crystal	symmetry	case	method	electron work function [eV]	expt.
Zr5ZnSb3	P63/mcm	(0001) surface	DFT-r2SCAN	3.27	-
Y2PtGe	P21/m	(012) surface	DFT-r2SCAN	3.67	-
Cu2MoBr6 (1 0 1)	C2/m, monoclinic	-	r2SCAN+rVV10	5.92	-
Sr4Nb5O15 (2 0 -1)	C2/m, monoclinic	-	r2SCAN+rVV10	3.19	-
Pd2AgAl (2 1 1)	Fm-3m, cubic	-	DFT-r2SCAN	4.47	-
La3Pt4Ga7 (1 0 0)	C2/m, monoclinic	-	r2SCAN+rVV10	3.40	-
BaRu4Sn6 (1 0 1)	I-42m, tetragonal	-	RPBE	3.27	-
A15 V3Ge (2 1 0)	Pm-3n, cubic	-	DFT-r2SCAN	4.22	-
Cu3Au4 (1 0 7)	I4/mmm, tetragonal	-	DFT-r2SCAN	4.97	-
UB4 (2 2 1)	P4/mbm, tetragonal	-	DFT-r2SCAN	3.69	UB4 (P4/mbm): work function = 3.4 eV (extrapolated to 0 K from linear high-temperature dependence)
anti-CdCl2-type Y2C (0001)	-	-	r2SCAN+rVV10	3.63	Y2C (R-3m): work function = 2.9 eV (polycrystal, photoelectron spectroscopy)
CsCl-type LaTl	Pm-3m	(211) surface	DFT-r2SCAN	2.96	-
Zr2TcRu (1 1 1)	Fm-3m, cubic	-	DFT-r2SCAN	3.75	-
LiMg2Ag2 (0 2 1)	Cmcm, orthorhombic	-	DFT-r2SCAN	3.27	-
BaPd3Sn (0 1 1)	Imma, orthorhombic	-	DFT-r2SCAN	3.67	-
UMn4Al8 (0 0 1)	I4/mmm, tetragonal	-	DFT-r2SCAN	3.67	-